DFT results

Compound; Symmetry; System; Method; Remark; Result; experiment
CdMgSn2Pb2S6; C2; -; TASK; -; reciprocal of the direction-averaged inverse hole effective mass 0.355 m0; -
In2Ag2Te3S; C2; -; DFT (PBEsol); -; "ρ_calc 5.873 g/cm3; average nearest-neighbor distance ⟨d_NN⟩ 2.596 angstrom; lattice parameter a 13.77 angstrom; b-axis lattice constant 6.293 angstrom; lattice parameter c 6.243 angstrom; lattice angle β of the conventional cell 115.9 °"; -
CoI3; C2/m; -; rev-vdW-DF2; -; bulk elastic modulus 21 GPa; -
Ga2Si2O7; C2/m; -3.6% uniaxial deformation along [001]; RS-DDH; -; calculated lowest direct bandgap 6.736 eV; -
Ni3Cu3Sc5Mg; Imm2; -; hybrid DFT (HSE06); -; N(E) within ~0.4 eV of E_F 0.512 states/eV per atom; -
Ga2BPAs2; Imm2; +1% biaxial strain parallel to (001); GW (G0W0 from r²SCAN); -; calculated bandgap 1.00 eV; -
Cu3NiTi8; P4/mmm; -; DFT (PBEsol); -; N(E) within ~0.4 eV of E_F 0.757 states/eV per atom; -
V2YO6; C2/m; -; SevenNet-0 (machine-learned potential); doubtful: it relaxed to a cell whose proportions differ from the given one's by over 8%; lowest ω_opt(Γ) (< 0 if imaginary) -129.8 cm-1; -
Cu6Rh; Fmmm; -; DFT (r2SCAN); -; "ρ_calc 9.569 g/cm3; average nearest-neighbor distance ⟨d_NN⟩ 2.463 angstrom; lattice parameter a 2.689 angstrom; b-axis lattice constant 4.262 angstrom; lattice parameter c 29.33 angstrom; Rh-site bond length averaged over the 14 nearest neighbours 2.714 angstrom"; -
pyrochlore Ta2Ca2O7; -; -; hybrid DFT (HSE06); -; "lattice parameter a 10.44 angstrom; ρ_calc 6.468 g/cm3; average nearest-neighbor distance ⟨d_NN⟩ 2.051 angstrom; shortest O–neighbor distance in the first coordination shell 1.972 angstrom; first-shell O bond distance (max.) 2.260 angstrom"; a = 10.37 Å (diffraction)
WMo2CrC4; Imm2; Imm2 order with 67% unlike pairs; DFT (r2SCAN); -; "ρ_calc 9.951 g/cm3; average nearest-neighbor distance ⟨d_NN⟩ 2.136 angstrom; lattice parameter a 5.557 angstrom; b-axis lattice constant 5.758 angstrom; lattice parameter c 9.926 angstrom"; -
Al5Ga2Sb7; R3m; (0001)-plane biaxial strain: +2%, cell clamped out of plane; DFT (r2SCAN); -; "average nearest-neighbor distance ⟨d_NN⟩ 2.690 angstrom; shortest Ga–neighbor distance in the first coordination shell 2.675 angstrom; first-shell Ga bond distance (max.) 2.712 angstrom"; -